First-principles data

According to DFT-PBE, ZnMnTe₂ [Cm] (-0.75% biaxial strain in the (010) plane) has a lattice parameter a of 7.465 Å, a lattice parameter b of 4.432 Å, a lattice constant c of 7.610 Å, a D_calc of 5.241 g/cm3, an average distance from each atom to its closest neighbor of 2.666 Å and a minimum first-shell distance around Zn of 2.661 Å.

According to DFT-PBEsol, Cs4Cr2S5 [Cm] has a D_calc of 3.109 g/cm3, an average distance from each atom to its closest neighbor of 2.629 Å, a lattice parameter a of 11.73 Å, a lattice parameter b of 7.882 Å, a lattice constant c of 9.573 Å and a conventional unit cell angle β of 106.3 °.

According to PET-OMAD-S+D3(BJ) (machine-learned potential), HfCdBr₆ [R3] has a VRH shear modulus G of 9.81 GPa, a VRH Young's modulus of 24.55 GPa, a second-order elastic constant C11 of 33.80 GPa, a second-order elastic constant C12 of 12.21 GPa, a second-order elastic constant C13 of 6.61 GPa and a second-order elastic constant C33 of 30.29 GPa.

According to DFT (r2SCAN), SnCuNi₂ [P3m1] (-1.5% biaxial strain in the (0001) plane) has a calculated energy gap of 0.00 eV.

According to PET-MAD-S 1.6 (machine-learned potential), HfZr3C2N2 [Cm] (-0.75% biaxial strain in the (100) plane) has a strain energy per atom of 2.041 meV atom⁻¹ and a mean biaxial stress (tension positive) of -3.500 GPa.

At the hybrid DFT (HSE06) level, löllingite (iron diarsenide) shows a calculated energy gap of 1.31 eV. Experimentally, FeAs2 (Pnnm) has a band gap of 0.2 eV (marcasite).

According to DFT-PBEsol, AlTaTi₂C₂ [P6₃/mmc] (-1.2% biaxial strain in the (0001) plane) has a calculated energy gap of 0.00 eV.

According to PET-OMat-S (machine-learned potential), ordered BeSe₀.₇₅S₀.₂₅ [P4̄3m] (-1% biaxial strain in the (111) plane) has a mean atomic volume of 16.3 Å³ per atom.

According to DFT (r2SCAN), SrPd2As2 [I4/mmm] (at 4 GPa) has a frequency of the lowest Γ-point optical mode (negative values denote imaginary frequencies) of 46.86 cm-1.

At the DFT-PBE level, yttrium nickel borocarbide (YNi₂B₂C) [I4/mmm] (at 5 GPa) shows a mean atomic volume of 10.6 Å³ per atom.

At the DFT-PBEsol level, ordered Cd₀.₅Hg₀.₅S [P4̄m2] (-0.75% biaxial strain in the (001) plane) shows a lattice parameter a of 4.120 Å, a lattice constant c of 5.906 Å, a D_calc of 6.247 g/cm3, an average distance from each atom to its closest neighbor of 2.529 Å, a minimum first-shell distance around Cd of 2.524 Å and a d_max from Cd to its first coordination shell of 2.524 Å.

According to DFT-PBEsol, ordered Ta₁.₅Nb₀.₅O₅ [Cm] (+1.5% biaxial strain in the (100) plane) has a strain energy per atom of 7.907 meV atom⁻¹ and a mean biaxial stress (tension positive) of 6.253 GPa.

At the DFT-PBEsol level, GaCaLi [P6̄m2] shows a ΔEf of -0.26 eV per atom.

At the PET-OMat-S (machine-learned potential) level, AlGaMnCr₃ [P4mm] shows a ΔEf of -0.11 eV per atom.

At the AM05 level, Hf₃Ge₂SiN₈ [Pm] (remark: doubtful) shows a mh* (harmonic average over directions) of 1.604 m_0.

At the EAM (force field) level, Cu₅Ta [P6₃22] shows a frequency of the lowest Γ-point optical mode (negative values denote imaginary frequencies) of 61.09 cm-1.

At the PET-OMat-S (machine-learned potential) level, GaNi₆Si₂ [P6̄2m] shows a VRH shear modulus G of 74.95 GPa, a VRH Young's modulus of 198.3 GPa, a second-order elastic constant C11 of 307.6 GPa, a second-order elastic constant C12 of 152.9 GPa, a second-order elastic constant C13 of 146.7 GPa and a second-order elastic constant C33 of 209.8 GPa.

At the PET-MAD-S 1.6 (machine-learned potential) level, Dion–Jacobson layered perovskite Nb₂LaCsO₇ (+1% uniaxial strain along [100]) shows a mean atomic volume of 15.7 Å³ per atom. In the lab, unstrained Nb2LaCsO7 (P4/mmm) shows a volume of 15.49 Å³/atom (296 K, diffraction).

According to DFT (r2SCAN), SnPbAs₂ [R3m] (remark: doubtful) has an electron band mass of 0.38 m_0.

At the TPSS level, a sheet of CPH6F (remark: doubtful) shows an E_vac − E_VBM of 6.68 eV.

At the DFT-PBE level, KLuS2 [R-3m] shows a D_calc of 4.611 g/cm3, an average distance from each atom to its closest neighbor of 2.832 Å, a lattice parameter a of 3.968 Å, a lattice constant c of 22.05 Å and an average Lu-site bond length (6 nearest neighbors) of 2.713 Å. In experiments on it, a = 3.947, c = 21.79 Å (α-NaFeO2 type, X-ray diffraction).

According to mBJ, Ta₂Y₅LaO₁₄ [C2/m] has an electron band mass of 1.96 m_0.

According to PET-OMat-S (machine-learned potential), TaNbCN [R3m] (+2% biaxial strain in the (10-10) plane) has a mean atomic volume of 11.5 Å³ per atom.

According to optB88-vdW, Li3PS4 [I-42m] (+2% uniaxial strain along [110]) (remark: without LO-TO splitting) has a highest-frequency Γ mode without LO–TO splitting of 503 cm-1.

According to PBE+U, FeBaF₅ [P2₁2₁2₁] has a lattice parameter a of 5.276 Å, a lattice parameter b of 5.784 Å and a lattice constant c of 14.21 Å.

At the PBE+D3(BJ) level, Sb₂Se₂Te [R3̄m] (-2% biaxial strain in the (0001) plane) shows a mean atomic volume of 27.3 Å³ per atom. Experimentally, unstrained Sb2Se2Te (R3m) has a volume of 28.79 Å³/atom (diffraction).

At the DFT-PBE level, CdZnTe2 [R3m] shows a calculated minimum direct energy gap of 0.623 eV.

At the DFT (r2SCAN) level, NbTiSr₂O₆ [P4/mmm] (-1.5% biaxial strain in the (001) plane) shows a frequency of the lowest Γ-point optical mode (negative values denote imaginary frequencies) of -110.9 cm-1.

According to HSE06@PBE, barium triselenide (BaSe₃) [P4̄2₁m] has a calculated minimum direct energy gap of 1.921 eV. Experiment gives BaSe3 (P-421m) a smallest direct gap of 1.7 eV (powder, optical absorption edge).

According to rVV10, TiMoTe4 [P-6m2] has a lattice parameter a of 3.693 Å, a lattice constant c of 13.96 Å, a D_calc of 6.590 g/cm3, an average distance from each atom to its closest neighbor of 2.791 Å, a minimum first-shell distance around Mo of 2.783 Å and a d_max from Mo to its first coordination shell of 2.783 Å.

At the PBE+D3(BJ) level, CuSr₂O₂Br₂ [I4/mmm] (+0.75% uniaxial strain along [001]) shows a mean atomic volume of 19.4 Å³ per atom. In the lab, unstrained CuSr2O2Br2 (I4/mmm) shows a volume of 19.50 Å³/atom (diffraction).

According to DFT-PBE, Al₂NiTi [I4/mmm] (+1.5% uniaxial strain along [001]) has a density of states within about 0.2 eV of the Fermi energy of 1.014 states/eV per atom, an average band velocity magnitude at EF of 2.187 10⁵ m/s, a spin polarisation of the electronic states near the Fermi level of 13.56 %, a largest single-site spin moment (m_max) of 0.691 Bohr magnetons, a strain energy per atom of -0.031 meV atom⁻¹ and a uniaxial normal stress (compression negative) of 0.019 GPa.